Calculated properties

DFT (PBEsol) predicts that Sn_Bi in hexagonal La5Bi3 (P6_3/mcm, #193) (dopant: Sn, 16.7%) has a D(E) averaged from about 0.4 eV below to about 0.4 eV above EF of 1.046 states/eV per atom.

When WSSe (alloy, P63/mmc) is measured, the optical gap is 1.77 eV (1 layer, micro-photoluminescence peak). PBE+D3(BJ) predicts that a sheet of WSSe (P-3m1) (2 layers) has a calculated Eg (direct) of 1.788 eV.

In the lab, GaSb (F-43m) shows a formation enthalpy of -43.9 kJ/mol, or -0.227 eV/atom (298 K). DFT (PBE) predicts that zinc-blende GaSb (F-43m) has a ΔEf of -0.16 eV per atom.

PBE+D3(BJ) predicts that monoclinic NbS2Br2 (C2/m, #12) has a ΔEf of -1.04 eV per atom.

PET-MAD-S 1.6 (machine-learned potential) predicts that the (11-20) surface of SnSiGe2 (R3m) (6.3 Å film, hydrogen-capped) has an E_surf with the bulk solid and H2 molecules as reference states of 0.344 J m⁻².

DFT (PBEsol) gives Sn3Si2Ge3 (Cm) (remark: doubtful: it includes the strain energy of another functional's geometry) a mixing energy relative to Sn3Ge5 and Sn3Si5 in the Cm structure of 0.129 meV/atom.

DFT (PBEsol) predicts that the cubic LiH(110) surface (Fm-3m, #225) (14.1 Å thick) has an ionization potential (IP) of 4.25 eV.

GFN1-xTB (tight binding) gives Sn_Si^0 (site 7 of 11) in monoclinic SnSi11 (Cm, #8) (36-site supercell) a calculated width of the largest electronic gap close to EF of 0.228 eV and a calculated energy gap between occupied and unoccupied states of 0.228 eV.

DFT (PBE) predicts that the (100) surface of ZrGe (Pnma) (3.5 Å film) (remark: doubtful: it includes the strain energy of another functional's geometry) has a surface energy per unit area of 1.95 J m⁻².

r2SCAN+rVV10 predicts that a sheet of C (Fmmm) (1 layer) has a cleavage energy of 0.36 J m⁻².

GLLB-SC gives orthorhombic HfSiO4 (Cmmm, #65) a calculated Eg (direct) of 4.486 eV.

PBE+D3 predicts that Pb_In (next to 1 As and 3 P) in monoclinic In3Ga2PAs4 (Cm, #8) (1 in every 9 substituted) has a calculated energy gap between occupied and unoccupied states of 0.000 eV.

When TiO2 (phase not stated) is measured, the ionisation energy is 7.3 eV. DFT (PBE) gives the orthorhombic TiO2(010) surface (Pnma, #62) (5.7 Å thick) an ionization potential (IP) of 7.81 eV.

rVV10 gives F_i^0 in orthorhombic WMo3Se4Te4 (Imm2, #44) (24-site supercell) (remark: doubtful) a total spin moment per cell of 0.335 μ_B and a maximum site-projected spin moment of 0.113 μ_B.

r2SCAN meta-GGA gives Ar_i^0 in trigonal Cd3SSeTe (P3m1, #156) (vs. pure elements, 24 atoms/cell) a formation energy E_f of 2.30 eV.

DFT (PBEsol) gives MgCdGe2P4 (I-4) a bulk modulus of 71 GPa.